{"compound": "NiCr2O4", "space_group": "#109", "method": "r2SCAN meta-GGA", "volume per atom [Å³/atom]": 10.2, "measured": "NiCr2O4 (I41/amd): volume = 10.22 Å³/atom (200 K, diffraction)"}
{"compound": "Mg2Rh3Sb", "space_group": "#164", "method": "r2SCAN meta-GGA", "volume per atom [Å³/atom]": 15.2}
{"compound": "Np2Ni3P4", "space_group": "P-4m2", "method": "r2SCAN meta-GGA", "volume per atom [Å³/atom]": 15.5}
{"compound": "Cs16Ag7Nd8SnBr48", "space_group": "#225", "method": "HSEsol", "volume per atom [Å³/atom]": 36.7}
{"compound": "B1 YN", "system": "nonmagnetic calculation", "method": "r2SCAN meta-GGA", "volume per atom [Å³/atom]": 14.7, "measured": "YN (Fm-3m): volume = 14.50 Å³/atom (diffraction)"}
{"compound": "LiPdSn2", "space_group": "#160", "method": "r2SCAN meta-GGA", "volume per atom [Å³/atom]": 21.3}
{"compound": "Ba3AlAs3", "space_group": "#64", "method": "r2SCAN meta-GGA", "volume per atom [Å³/atom]": 32.9, "measured": "volume = 32.33 Å³/atom (200 K, diffraction)"}
{"compound": "Mn2Pd5Au5", "space_group": "C2/m", "method": "r2SCAN meta-GGA", "volume per atom [Å³/atom]": 16.0}